Calculated properties

orthorhombic lithium thiogallate (LiGaS$_{2}$) (space group #33), (010) surface plane, 7.9 Å film by HSE06@PBE => calculated lowest direct band-gap energy E$_{dir}$ 4.030 eV [measured: bulk LiGaS2 (Pna21): band gap = 4.15 eV]
GeSi3 (space group R3m), (11-20) surface, 11.6 Å film, hydrogen-capped by r²SCAN => calculated lowest direct band-gap energy E$_{dir}$ 1.154 eV
orthorhombic HfGeTe$_{4}$ (space group #36), (110) surface plane, 11.5 Å film by r²SCAN => calculated lowest direct band-gap energy E$_{dir}$ 0.699 eV
β-silicon nitride, (0001) surface plane, 7.3 Å film by r²SCAN => calculated lowest direct band-gap energy E$_{dir}$ 2.363 eV [measured: bulk Si3N4 (γ, spinel, Fd-3m): band gap = 5.05 eV]
trigonal Al$_{3}$GaN$_{4}$ (space group #156), (11$\bar{2}$0) surface plane, 7.9 Å film by PBE => calculated lowest direct band-gap energy E$_{dir}$ 2.311 eV [measured: Al3GaN4 (alloy, P63mc): band gap = 5.2 eV (film, doped, 295 K, photoluminescence)]
KI (space group Fm-3m), (001) surface, 7.0 Å film by LDA => calculated lowest direct band-gap energy E$_{dir}$ 3.929 eV [measured: bulk KI (rocksalt, Fm-3m): band gap = 6.0 eV]
Si$_{2}$Ge$_{2}$H, 2D slab by HSE06@PBE => calculated lowest direct band-gap energy E$_{dir}$ 1.436 eV
trigonal potassium aluminum molybdate (KAlMo$_{2}$O$_{8}$) (space group #164), (10$\bar{1}$0) surface plane, 4.9 Å film by HSE06@PBE => calculated lowest direct band-gap energy E$_{dir}$ 2.148 eV
aluminum nitride (AlN), thin (110)-oriented layer, about 11 Å thick, with B for the outermost Al by PBE => calculated lowest direct band-gap energy E$_{dir}$ 1.475 eV
In3NP2 (space group P3m1), (11-20) surface, 7.9 Å film by HSE06 => calculated lowest direct band-gap energy E$_{dir}$ 1.458 eV
tetragonal lead fluoride (PbF$_{2}$) (space group #92), (001) surface plane, 6.0 Å film by HSE06@PBE => calculated lowest direct band-gap energy E$_{dir}$ 5.599 eV [measured: bulk PbF2 (cubic, Fm-3m): band gap = 5.0 eV]
trigonal Zr$_{2}$HfSe$_{6}$ (space group #162), 2D slab, 2 layers by rev-vdW-DF2 => calculated lowest direct band-gap energy E$_{dir}$ 1.107 eV
rhombohedral GST124 (GeSb$_{2}$Te$_{4}$) (space group #160) by HSE06 => calculated lowest direct band-gap energy E$_{dir}$ 0.359 eV
H2Cd2O2BrCl (space group P3m1) by HSE06 => calculated lowest direct band-gap energy E$_{dir}$ 2.982 eV
monoclinic Sn$_{2}$HfS$_{5}$Se (space group #8) by PBE+D3(BJ) => calculated lowest direct band-gap energy E$_{dir}$ 0.683 eV
germanium telluride (GeTe), thin (100)-oriented layer, about 12 Å thick by HSE06 => calculated lowest direct band-gap energy E$_{dir}$ 0.743 eV
trigonal Al$_{2}$AsSb (space group #156), (11$\bar{2}$0) surface plane, 4.2 Å film by PBE => calculated lowest direct band-gap energy E$_{dir}$ 1.801 eV
trigonal Sn$_{3}$GeSe$_{8}$ (space group #164), 2D slab, 2 layers by r2SCAN+rVV10 => calculated lowest direct band-gap energy E$_{dir}$ 0.631 eV
C (space group R-3), (10-11) surface, 10.2 Å film, hydrogen-capped by HSE06@PBE => calculated lowest direct band-gap energy E$_{dir}$ 5.028 eV [measured: bulk C (diamond, Fd-3m): smallest direct gap = 7.3 eV (Γ25'v to Γ15c)]
monoclinic Ge$_{2}$BiSbTe$_{5}$ (space group #8), (010) surface plane, 12.1 Å film by HSEsol => calculated lowest direct band-gap energy E$_{dir}$ 0.981 eV
monoclinic Bi$_{2}$Sb$_{2}$SeTe$_{5}$ (space group #6), 2D slab, 2 layers by LDA => calculated lowest direct band-gap energy E$_{dir}$ 0.468 eV
orthorhombic tantalum pentoxide (Ta$_{2}$O$_{5}$) (space group #65) by r²SCAN => calculated lowest direct band-gap energy E$_{dir}$ 3.195 eV [measured: Ta2O5 (Amm2): band gap = 4.0 eV (powder, diffuse reflectance)]
4H-silicon carbide, (10$\bar{1}$0) surface plane, 10.7 Å film, hydrogen-capped by HSEsol => calculated lowest direct band-gap energy E$_{dir}$ 3.469 eV [measured: bulk SiC (cubic, F-43m): smallest direct gap = 6.0 eV (300 K)]
orthorhombic CdMg$_{2}$O$_{3}$ (space group #71), (010) surface plane, 6.7 Å film by HSE06@PBE => calculated lowest direct band-gap energy E$_{dir}$ 3.354 eV
SnZnSSe (space group R3m), sheet, 2 layers by MS2 => calculated lowest direct band-gap energy E$_{dir}$ 1.701 eV
orthorhombic KCNS, (010) surface plane, 16.4 Å film by HSE06@PBE => calculated lowest direct band-gap energy E$_{dir}$ 5.341 eV
GaCsS$_{2}$-mC16, (001) surface plane, 8.3 Å film by HSE06 => calculated lowest direct band-gap energy E$_{dir}$ 3.615 eV
monoclinic InGaO3 (space group C2/m), (100) surface, 19.1 Å film by HSE06@PBE (remark: doubtful: differences from other cells or methods may come from unequal k-meshes, smearings or other settings) => calculated lowest direct band-gap energy E$_{dir}$ 3.340 eV [measured: bulk InGaO3 (β-Ga2O3 type, C2/m): band gap = 3.3 eV (approximate)]
wurtzite gallium arsenide (space group #186), (10$\bar{1}$0) surface plane, 13.8 Å film by HSE06@PBE => calculated lowest direct band-gap energy E$_{dir}$ 1.512 eV [measured: bulk GaAs (F-43m): band gap = 1.42 eV (300 K, bulk)]
rhombohedral GaBSb$_{2}$ (space group #160), (11$\bar{2}$0) surface plane, 6.1 Å film by MS2 (remark: doubtful: the gap is so narrow that the bands may be crossed or inverted) => calculated lowest direct band-gap energy E$_{dir}$ 0.069 eV
trigonal Pb$_{3}$S$_{2}$Se (space group #164), (11$\bar{2}$0) surface plane, 4.3 Å film by HSE06 => calculated lowest direct band-gap energy E$_{dir}$ 2.532 eV
tetragonal AgLiF$_{2}$ (space group #122), (110) surface plane, 7.3 Å film by HSE06@PBE => calculated lowest direct band-gap energy E$_{dir}$ 3.794 eV